{"compound": "Pr₃Rh₂Ge₃", "space_group": "Cmcm", "system": "NM calculation", "method": "r²SCAN", "formation energy [eV per atom]": -0.9}
{"compound": "powellite (CaMoO₄)", "observed": "formation enthalpy = -1546 kJ/mol (298 K, Kubaschewski's thermochemical tables)", "method": "r²SCAN+rVV10", "formation energy [eV per atom]": -2.8}
{"compound": "Co₃Ga₂Sb₂", "space_group": "Immm", "method": "r²SCAN", "formation energy [eV per atom]": 0.1}
{"compound": "Ca₃Ir₂Ga₂", "space_group": "Pbcm", "method": "r²SCAN", "formation energy [eV per atom]": -0.7}
{"compound": "Ba₂ZnF₆", "space_group": "I4/mmm", "method": "r²SCAN", "formation energy [eV per atom]": -3.7}
{"compound": "perovskite CdVO3", "space_group": "Pnma", "method": "r²SCAN", "formation energy [eV per atom]": -2.1}
{"compound": "Sr4FeIrO8", "space_group": "Cmmm", "method": "r²SCAN", "formation energy [eV per atom]": -2.4}
{"compound": "In5SnSb3Te", "space_group": "P1", "method": "r²SCAN+rVV10", "formation energy [eV per atom]": -0.2}